Computed values

B-Nb2O5 [#15], -0.8% uniaxial strain along [010] | HSE06+D3(BJ) | calculated band gap: 4.03 eV [measured: unstrained Nb2O5 (phase not stated): band gap 3.4 eV (approximate)]
SrTiO3 [#99], +0.8% biaxial strain in the (001) plane | rigid-ion Morse (force field) | volume: 12.2 Å³/atom [measured: unstrained SrTiO3 (Pm-3m): volume 11.91 Å³/atom (diffraction)]
FeCoMnNi [#47], +2% uniaxial strain along [100] | DFT (LDA) | magnetic moment: 1.00 μB/atom [measured: unstrained FeCoMnNi (fcc, Fm-3m): saturation moment per atom 0.19 μB (as-cast, not at 0 K)]
CoAgAl2 [#123], -1% biaxial strain in the (001) plane | DFT (r2SCAN) | density of states within about 0.2 eV of the Fermi level: 0.238 states/eV per atom | mean Fermi velocity: 8.188 10⁵ m/s | spin polarisation near the Fermi level: 24.47 % | largest spin moment on one atom: 0.672 μB
FeNiB [#69], +3% uniaxial strain along [001], other dimensions held | LDA (VWN) | density of states within about 0.2 eV of the Fermi level: 0.899 states/eV per atom | spin polarisation near the Fermi level: -4.41 % | largest spin moment on one atom: 1.438 μB
Ba2CeCrS6 [#123] | DFT (PBEsol) | volume: 24.9 Å³/atom
LiRuN [P63mc], +2.4% biaxial strain in the (0001) plane | DFT (PBEsol) | lowest optical phonon at the zone centre (negative if imaginary): 54.67 cm⁻¹
BiOCl, 2D slab | DFT (r2SCAN) | calculated band gap: 3.21 eV
BiGaSe2Te, 2D slab, on the lattice of BiSbSe2Te | DFT (LDA) (remark: doubtful) | ionization potential: 6.16 eV
Cd2BiTaO6 [#148], -2% biaxial strain in the (0001) plane | DFT (PBE) | volume: 13.9 Å³/atom
B2 YAu [Pm-3m] | PET-OMAD-S (machine-learned potential) | shear modulus (Hill average): 34.43 GPa | Young's modulus (Hill average): 91.50 GPa | elastic constant C11: 129.0 GPa | elastic constant C12: 69.13 GPa | elastic constant C44: 37.79 GPa | Poisson's ratio (Hill average): 0.329
AgCuNiIn [#216] | DFT (PBEsol) (remark: without LO-TO splitting) | highest zone-center phonon: 205 cm-1
Rb2CrVF10 [#26] | PBE+U | largest spin moment on one atom: 2.020 μB
Ti6VSiC4 [P-6m2] | rSCAN (remark: doubtful: it includes the strain energy of another functional's geometry) | formation energy: -0.80 eV/atom
KTaO3 [#221] | revTPSS | volume: 12.9 Å³/atom [measured: volume 12.69 Å³/atom (298 K, diffraction)]
T1-phase NaNbO3 | HSE06@PBE | calculated smallest direct gap: 3.551 eV [measured: NaNbO3 (Pbcm): smallest direct gap 4.45 eV (295 K, spectroscopic ellipsometry)]
RuSi2 [#225], on the lattice of NiSi2 | DFT (PBEsol) (remark: without LO-TO splitting) | highest zone-center phonon: 368 cm-1
InGaAl6N8 [#6] | PBE+D3(BJ) (remark: doubtful: it includes the strain energy of another functional's geometry) | formation energy: -1.18 eV/atom
WO3 [#63] | PBE+D3(BJ) | density: 5.907 g/cm³ | mean distance to the nearest neighbour: 1.802 Å | lattice constant a: 3.775 Å | lattice constant b: 9.694 Å | lattice constant c: 7.124 Å | mean distance from the W site to its 4 nearest neighbours: 1.849 Å [measured: WO3 (monoclinic, P21/c): density 7.2 g/cm³]
CsLiZnF4 [P4/mmm], at 8 GPa | DFT (r2SCAN) | change in volume: -13.56 %
Li2AgTl [#225], on the lattice of Li2AgSn | DFT (PBE) | density of states within about 0.2 eV of the Fermi level: 0.309 states/eV per atom | mean Fermi velocity: 10.81 10⁵ m/s | shear modulus (Hill average): 19.04 GPa | Young's modulus (Hill average): 49.46 GPa | elastic constant C11: 51.99 GPa | elastic constant C12: 35.48 GPa
rock-salt SnAs [#225], +3.6% shear strain between [110] and [001] | CHGNet 0.3.0 (machine-learned potential) | energy relative to the unstrained cell: 0.117 meV/atom | shear stress: 0.044 GPa
cubic double perovskite Ba2BiSbO6, +2.4% biaxial strain in the (001) plane | DFT (PBE) | electron effective mass: 0.31 m_e
cubic SrMoO3 [Pm-3m] | DFT (PBE) | Poisson's ratio (Hill average): 0.312 | longitudinal speed of sound in a polycrystal: 6.928 km/s | transverse speed of sound in a polycrystal: 3.618 km/s | elastic Debye temperature: 515.6 K [measured: Debye temperature 510 K (polycrystal, 89% dense, from elastic constants, ultrasonic pulse-echo sound speeds)]
ordered MoTe1.5S0.5, 2D slab | HSE06@PBE (remark: doubtful) | electron affinity: 3.20 eV
InTe, sheet | DFT (PBE) | ionization potential: 5.41 eV
HfMoN2 [#187], +1.6% uniaxial strain along [1-100], other dimensions held | DFT (LDA) | density of states within about 0.2 eV of the Fermi level: 0.451 states/eV per atom
Ni3Cu3Sn2 [#38], +2.4% biaxial strain in the (001) plane | DFT (PBEsol) | volume: 13.4 Å³/atom
CrNiSe2 [#164], at 5 GPa | DFT (r2SCAN) | magnetic moment: 0.50 μB/atom
NbSe2F [P4/mmm] | DFT (PBE) | density of states within about 0.2 eV of the Fermi level: 0.392 states/eV per atom | mean Fermi velocity: 5.621 10⁵ m/s
GdYBr6, 2D slab | hybrid DFT (HSE06) | ionization potential: 8.45 eV
Fe5B2Si [#140], on the lattice of Mo5B2Si | DFT (PBEsol) | mean distance to the nearest neighbour: 2.210 Å | mean distance from the Fe site to its first shell of neighbours: 2.531 Å